Calculated properties

When a free-standing 2D crystal of Sb2S3 (strained +2.25% along both in-plane axes) is calculated with PBEsol, the energy difference ΔE with respect to the unstrained lattice is 3.576 meV/atom and the mean normal membrane stress (tension positive) is 0.754 N/m.

We ran PBEsol on Ge5SiN8 (I-4, no. 82) ((001) biaxial strain, ε∥ = +2.4%, ε⊥ = 0) and found that its computed energy band gap is 1.70 eV.

When Ga2Al2N3Sb (P3m1) is calculated with PBEsol, the DOS within ~0.2 eV of EF is 0.151 states/eV per atom.

When W3MoSe6Te2 (Pm) is calculated with PBE+D3(BJ), the harmonic mean of the directional hole effective masses is 1.014 m0.

We ran PBE on FeBi2ScO6 (R3, no. 146) and found that its ρ is 7.532 g/cc, its average distance from each atom to its closest neighbor is 2.069 Å, its lattice parameter a is 5.709 Å, its c is 14.41 Å and its mean bond length between the Fe site and its 6 nearest neighbours is 2.086 Å.

We ran r²SCAN on TiHfO4 (P-421m, no. 113) (-1% axial strain in the [100] direction) and found that its harmonic mean of the directional hole effective masses is 2.334 m0.

We ran PBEsol on 36R-ZnS and found that its volume is 19.2 Å3/atom. In experiments on ZnS (8-layer polytype, P63mc), the volume is 19.71 Å³/atom (diffraction).

When a free-standing 2D crystal of CdH2O2 is calculated with r²SCAN (remark: without LO-TO splitting), the top zone-centre optical mode is 3860 cm^-1.